DFT results

Q: What does SevenNet-0 (machine-learned potential) give for Fe6GeSi (P4/mmm) (+1% biaxial strain in the (001) plane)?
A: The volume is 11.8 Å³ per atom.

Task: estimate the PBE result for tetragonal PrOCl (P4/nmm, no. 129) (under biaxial strain of +3% in the (001) plane, other dimensions fixed).
Answer: net moment 0.67 μB per atom

In experiments on BP (F-43m), the band gap is 2.0 eV (zinc blende).
Task: estimate the HSE06@PBE result for zinc-blende BP (F-43m).
Answer: theoretical band gap 1.97 eV

Task: estimate the PBE result for orthorhombic Ba₂AgSi₃ (Fddd, no. 70).
Answer: longest distance from Ba to its first shell of neighbours 3.616 Å

Q: What does rev-vdW-DF2 give for hexagonal ScNbN₂Cl₂ (P6̄m2, no. 187)?
A: The elastic constant C33 is 39.69 GPa and the elastic constant C44 is 14.09 GPa.

Q: What does MACE-MPA-0 (machine-learned potential) give for Zr2FePt3 (R-3m) (+1.8% shear strain between [0001] and [1-100])?
A: The energy relative to the unstrained cell is 1.141 meV/atom and the shear stress is 1.193 GPa.

Q: What does PBEsol give for orthorhombic FeTeS (Pmn2₁, no. 31) (under +4.5% shear between [001] and [100])?
A: The lowest optical phonon at the zone centre (negative if imaginary) is 126.5 cm⁻¹.

Q: What does PBEsol give for diopside (CaMgSi₂O₆) (C2/c, no. 15)?
A: The hole mass (harmonic mean over directions) is 2.073 m_e.

Task: estimate the PBEsol result for rhombohedral GaAlO₃ (R3, no. 146) (biaxial ε_∥ = +2%, (0001) plane).
Answer: lattice constant a 5.011 Å, lattice constant c 13.68 Å, density 4.848 g/cm³, mean distance to the nearest neighbour 1.903 Å, shortest distance from Al to its first shell of neighbours 1.875 Å and longest distance from Al to its first shell of neighbours 2.028 Å

Task: estimate the PBEsol result for cubic MoCd₆ (Fm3̄m, no. 225).
Answer: energy of formation 0.15 eV per atom

Q: What does PBEsol give for orthorhombic Ba₂TiRuO₆ (Pmm2, no. 25) (under +1.5% shear between [010] and [100])?
A: The net moment is 0.03 μB per atom.

Task: estimate the rSCAN result for a 2D sheet of Hf₂Zr₂Se₄Te₃S (+2% uniaxial strain along the shortest lattice vector).
Answer: electron affinity 5.03 eV

Task: estimate the PET-MAD-S 1.6 (machine-learned potential) result for NbAs (P63/mmc).
Answer: shear modulus (Hill average) 96.17 GPa, Young's modulus (Hill average) 238.8 GPa and energy relative to the I41md structure 47.97 meV/atom

Task: estimate the HSE06@PBE result for orthorhombic SiGeO₄ (Cmmm, no. 65) (biaxial ε_∥ = -2.25%, (001) plane).
Answer: theoretical band gap 5.41 eV

Q: What does PBEsol give for orthorhombic Sc₂InAl₂N₅ (Immm, no. 71) (+3% strain along the [100] axis, no transverse cell relaxation)?
A: The mean electron mass is 0.67 electron masses.

Task: estimate the PBEsol result for orthorhombic MgZn₃O₄ (Pmm2, no. 25) (at 20 GPa).
Answer: lowest optical phonon at the zone centre (negative if imaginary) 74.36 cm⁻¹, mean electronic relative permittivity 4.211 and long-wavelength refractive index (mean over directions) 2.052

Q: What does PET-OMAD-S (machine-learned potential) give for W3MoO12 (Pmm2) (+2.4% uniaxial strain along [010])?
A: The volume is 14.0 Å³ per atom.

Task: estimate the PET-OMat-S (machine-learned potential) result for monoclinic NaLiSi₂ (C2/c, no. 15).
Answer: energy of formation 0.25 eV per atom

Task: estimate the PBEsol result for tetragonal BaPbSn₂O₆ (P4/mmm, no. 123) (P4/mmm atomic arrangement with 33% mixed pairs) (remark: doubtful: it includes the strain energy of another functional's geometry).
Answer: energy relative to the Fm-3m order 2.030 meV/atom

As measured, Na4FeO3 (Cc) has a density of 2.75 g/cm³ (single crystal).
Q: What does r2SCAN give for monoclinic Na₄FeO₃ (Cc, no. 9) (alternating spin-up and spin-down (001) planes)?
A: The density is 2.783 g/cm³ and the mean distance to the nearest neighbour is 2.073 Å.

Experiment gives PbZrO3 (Pbam) a volume of 14.25 Å³/atom (300 K, diffraction).
Task: estimate the SevenNet-0 (machine-learned potential) result for cubic perovskite PbZrO₃.
Answer: volume 14.9 Å³ per atom

Q: What does PBE+U give for orthorhombic Ca₃Mn₂InO₈ (Pmm2, no. 25)?
A: The lattice constant a is 3.779 Å, the lattice constant b is 11.91 Å and the lattice constant c is 3.872 Å.

Q: What does PBEsol give for Pt5NiGe3Si (Amm2)?
A: The longest distance from Ge to its first shell of neighbours is 2.655 Å.

Task: estimate the PBE result for monoclinic AgCuMn₂As₂ (Pm, no. 6) (+1.5% strain along the [100] axis, no transverse cell relaxation).
Answer: net moment 0.00 μB per atom

Q: What does SevenNet-l3i5 (machine-learned potential) give for tetragonal NaBiO₂ (P4mm, no. 99) (remark: doubtful: it relaxed to a cell whose proportions differ from the given one's by over 8%; without LO-TO splitting)?
A: The top optical phonon is 380 cm⁻¹.

Q: What does GFN1-xTB (tight binding) give for Ga2AlP3 (P3m1) (+1% biaxial strain in the (0001) plane)?
A: The energy relative to the unstrained cell is 1.956 meV/atom and the mean in-plane stress, positive in tension is 1.430 GPa.

Task: estimate the PBEsol result for triclinic CoAg₄ (P1̄, no. 2).
Answer: density of states within about 0.4 eV of the Fermi level 0.844 states/eV per atom and largest spin moment on one atom 1.762 μB

Task: estimate the PW91 result for HfZrO4 (P-4m2) (+1.12% shear strain between [110] and [001]).
Answer: mean electron mass 0.89 electron masses

Q: What does r2SCAN give for NbP (I41md) (-1.6% uniaxial strain along [110])?
A: The volume is 15.8 Å³ per atom.

Task: estimate the rSCAN result for orthorhombic Ru₃Co₄Ni (Amm2, no. 38) (remark: doubtful: it includes the strain energy of another functional's geometry).
Answer: energy of formation 0.15 eV per atom

Experiment gives unstrained SiO2 (α-quartz, P3121) a band gap of 8.9 eV.
Task: estimate the HSE06@PBE result for orthorhombic SiO₂ (Pna2₁, no. 33) (uniaxial [001] strain of -0.8%).
Answer: theoretical band gap 7.55 eV

Q: What does LDA give for rhombohedral Al₂AsSb (R3m, no. 160) (uniaxial [112̄0] strain of +3%) (remark: without LO-TO splitting)?
A: The top optical phonon is 361 cm⁻¹.